Compound  Symmetry  System  lab value  Method  Remark  Result
TaSbO5  Pm, No. 6  -  -  PBEsol  -  volume 13.8 Å³/atom
ordered Ba0.5Sr0.5TiO3  R3m, No. 160  -  Ba0.5Sr0.5TiO3 (alloy, Pm-3m): band gap 3.46 eV (film, optical absorption edge)  PBEsol  -  theoretical widest gap near the Fermi level 2.134 eV; theoretical gap between filled and empty levels 2.134 eV
ordered Cs2Hf0.5Zr0.5I4Br2  C2/m, No. 12  -  -  PBE  doubtful  hole mass (harmonic mean over directions) 0.771 m_e
CuSnO2  P4mm  sheet, 4 layers  -  PBE+D3(BJ)  doubtful  work function 5.03 eV
Al2GaP2As  Imm2  (010) surface, 11.7 Å film  -  PBEsol  -  mean distance to the nearest neighbour 2.363 Å; distance between the film's outermost nuclei 10.21 Å; shortest distance between two atoms 2.331 Å
Cs2HgO2 (cesium mercury oxide)  I4/mmm, No. 139  neutral missing Cs atom, (001)-oriented, in-plane biaxial strain of -2%, supercell size 25 atoms  -  PBE  -  theoretical widest gap near the Fermi level 2.192 eV; theoretical gap between filled and empty levels 0.000 eV
ordered Ba0.5Ca0.5WO4  I-4, No. 82  -  -  HSE06@PBE  -  theoretical band gap 6.09 eV
Sn3Ge3SeS2Te3(010) surface  Cm, No. 8  thickness t = 6.2 Å  -  PBEsol  -  surface energy 0.41 J/m2
hafnium monocarbide (HfC)  P63mc, No. 186  neutral missing Hf atom (site 1 of 2), supercell of 32 atoms, under carbon-rich conditions  -  revPBE  doubtful: it includes the strain energy of another functional's geometry  formation energy 7.65 eV
ordered Ta0.5Nb0.5MoCo4  P3m1, No. 156  -  -  r2SCAN  -  density of states within about 0.4 eV of the Fermi level 1.164 states/eV per atom; spin polarisation near the Fermi level -20.88 %; largest spin moment on one atom 1.758 μB
SiSn  R-3m  (11-20) surface, 8.5 Å film, hydrogen-capped  -  PBE  -  theoretical band gap 0.80 eV
In3Ga2AlN6 (indium gallium aluminum nitride)  Cm, No. 8  substitutional C on the N site (next to 3 Ga and 1 In), 1-in-18 replacement  -  PBE  -  substitution energy 3.09 eV